| Formula | Space group | Case | Functional | Remark | Result | experimental value |
|---|---|---|---|---|---|---|
| GaAlN₂ | #156 | - | DFT-PBE | - | hole effective mass mh* harmonically averaged over directions 0.681 m_e | - |
| In₂AlNAs₂ | #119 | - | DFT-PBEsol | - | c44 42.43 GPa; ν (Hill average) 0.314; HV (empirical estimate) 5.085 GPa; speed of sound (longitudinal, polycrystalline) 4.804 km/s; S-wave velocity of the polycrystalline material 2.504 km/s; Debye temperature derived from elastic moduli 299.2 K | - |
| B2NAs | P-4m2 | at 3 GPa | DFT-PBEsol | - | V/N 9.3 Å³ per atom | - |
| LiPd2Sn | Fm-3m | on the lattice of ScPd2Sn | DFT (LDA) | - | average DOS within approximately ±0.2 eV of the Fermi level 0.434 states/eV per atom; mean Fermi velocity ⟨vF⟩ 8.119 10⁵ m/s | - |
| TaWN | #156 | - | DFT (LDA) | - | E_f -0.61 eV per atom | - |
| AlTaC₂ | #166 | - | DFT-PBEsol | - | resistivity ρ at 300 K 18.6 uOhm cm | - |
| HfZrN₂ | #123 | - | LAK | - | average DOS within approximately ±0.4 eV of the Fermi level 0.297 states/eV per atom | - |
| rock-salt SrO | Fm-3m | - | DFT (LDA) | - | V/N 16.2 Å³ per atom | volume 17.19 Å³/atom (298 K, diffraction) |
| Pt₃Ga | #140 | - | DFT-PBE | - | V/N 15.4 Å³ per atom | Pt3Ga (P4/mbm): volume 14.76 Å³/atom (diffraction) |
| rock-salt HfN | - | under biaxial strain of +1% in the (001) plane | DFT-PBEsol | - | crystallographic density Dx 13.79 g/cm^3; average nearest-neighbor distance 2.242 Å; shortest center-to-vertex distance in the N coordination polyhedron 2.242 Å; maximum distance from N to its first-shell neighbors 2.273 Å; relative change in the (001) interplanar spacing -0.377 % | unstrained HfN (fcc, Fm-3m): density 13.84 g/cm³ (theoretical density) |
| CrB-type NiB | - | under biaxial strain of -3.6% in the (100) plane | DFT-PBEsol | - | maximum distance from B to its first-shell neighbors 1.735 Å; relative change in the (100) interplanar spacing 4.251 % | - |
| Al₂NP | #26 | - | PET-OMat-S (machine-learned potential) | doubtful | average κL at 300 K 46.65 W/m·K; lattice thermal conductivity (κxx + κyy + κzz)/3 at 300 K with one isotope per element 46.66 W/m·K | - |
| hcp Ag | P63/mmc | at 4.5 GPa | DFT-r2SCAN | - | 300 K lattice-scattering resistivity in the basal plane 1.675 uOhm cm; phonon-limited resistivity along the c axis at 300 K 1.677 uOhm cm; electron-phonon mass enhancement parameter λ 0.132; electronic MFP λe (T = 300 K) 51.55 nm | Ag (Fm-3m) at ambient pressure: electron–phonon coupling constant 0.13 (recommended thermodynamic lambda); Ag (cubic, Fm-3m) at ambient pressure: resistivity 1.59 μΩ cm (293 K); Ag (fcc, Fm-3m) at ambient pressure: resistivity 1.63 μΩ cm |
| SrAl₄ | #139 | lattice fixed to that of SrGa₄ | WC | - | average DOS within approximately ±0.2 eV of the Fermi level 0.263 states/eV per atom | - |
| Ba | Im-3m | +1.2% uniaxial strain along [111] | optB86b-vdW | - | average DOS within approximately ±0.2 eV of the Fermi level 1.243 states/eV per atom; mean Fermi velocity ⟨vF⟩ 3.973 10⁵ m/s; strain energy per atom 0.504 meV/atom; σ (uniaxial, tension positive) 0.280 GPa | - |
| ZrVC₂ | #123 | - | DFT-r2SCAN | - | c13 116.8 GPa; c33 543.6 GPa; c44 170.9 GPa; directionally averaged bare plasma frequency 4.669 eV; ωp (basal plane) 4.105 eV; Drude plasma frequency for light polarized along c 5.631 eV | - |
| Heusler TiRu₂Al | #225 | - | DFT-PBEsol | - | V/N 13.7 Å³ per atom | - |
| CuAl₃ | #221 | - | DFT-PBEsol | - | B0 101 GPa | - |
| rorisite (CaFCl) | #129 | under biaxial strain of +1.5% in the (001) plane | optB88-vdW | - | strain energy per atom 2.231 meV/atom; mean in-plane stress (negative in compression) 1.344 GPa | - |
| L12 Cu₃Pd | #221 | - | PET-OMAD-S (machine-learned potential) | - | B0 165 GPa | - |
| Ta₂CSi | #25 | - | MACE-MPA-0 (machine-learned potential) | - | modulus of rigidity (Hill average) 51.96 GPa; Young's modulus E in the Hill approximation 142.5 GPa; ν (Hill average) 0.371; speed of sound (longitudinal, polycrystalline) 4.692 km/s; S-wave velocity of the polycrystalline material 2.124 km/s; Debye temperature derived from elastic moduli 292.5 K | - |
| hcp Y | #194 | under biaxial strain of +1% in the (0001) plane | DFT-PBEsol | - | average DOS within approximately ±0.2 eV of the Fermi level 1.913 states/eV per atom; mean Fermi velocity ⟨vF⟩ 2.676 10⁵ m/s; directionally averaged bare plasma frequency 4.134 eV; ωp (basal plane) 3.462 eV; Drude plasma frequency for light polarized along c 5.225 eV; ρ0λ averaged over transport directions 10.07 10⁻¹⁶ Ω m² | - |
| Al₂BAs₃ | #119 | under biaxial strain of -1.5% in the (110) plane | PET-MAD-S 1.6 (machine-learned potential) | - | V/N 19.4 Å³ per atom | - |
| Ga2AsN | P-4m2 | - | DFT-PBEsol | - | modulus of rigidity (Hill average) 49.67 GPa; Young's modulus E in the Hill approximation 128.8 GPa; highest Gamma-point phonon wavenumber of the calculated cell 457.2 cm-1; mixing energy relative to GaAs and GaN in the F4̄3m structure 321.5 meV/atom; ν (Hill average) 0.297; speed of sound (longitudinal, polycrystalline) 5.454 km/s | - |
| cubic BaSnO₃ | - | 5 GPa | PW91 | - | me* 0.18 m_e | BaSnO3 (Pm-3m): electron mass 0.35 m_e (film, 9e+19 carriers per cm³, La-doped, heteroepitaxial on SrTiO3, IR spectroscopy) |
| half-Heusler LiZnAs | F-43m | - | DFT-PBEsol | - | V/N 17.0 Å³ per atom | - |
| wurtzite AlN | P63mc | +1% biaxial strain in the (0001) plane | DFT-HSE06 | - | computed direct band gap 5.269 eV | unstrained AlN (P63mc): band gap 6.1 eV (direct) |
| ZnCdTe2 | P-4m2 | - | PET-OMAD-S+D3(BJ) (machine-learned potential) | doubtful | average κL at 300 K 6.088 W/m·K; 300 K lattice thermal conductivity (LTC) transverse to the c axis 6.285 W/m·K; lattice contribution to the c-axis thermal conductivity at 300 K 5.695 W/m·K; lattice thermal conductivity (κxx + κyy + κzz)/3 at 300 K with one isotope per element 6.222 W/m·K | Cd0.5Zn0.5Te (alloy, F-43m): thermal conductivity 2.473 W/(m K) (295 K, photopyroelectric diffusivity and effusivity) |
| zinc-blende BeSe | F-43m | - | HSE06@PBE | - | computed energy band gap 3.44 eV | band gap 4.3 eV (adamantine, 300 K) |
| ZrTi2N3 | I4/mmm | - | DFT-PBEsol | - | computed energy band gap 0.00 eV | - |
| BaAlGe | #187 | - | DFT-r2SCAN | - | E_f -0.57 eV per atom | - |
| Hf₃ZrN₄ | #123 | - | DFT-PBEsol | - | E_f -1.96 eV per atom | - |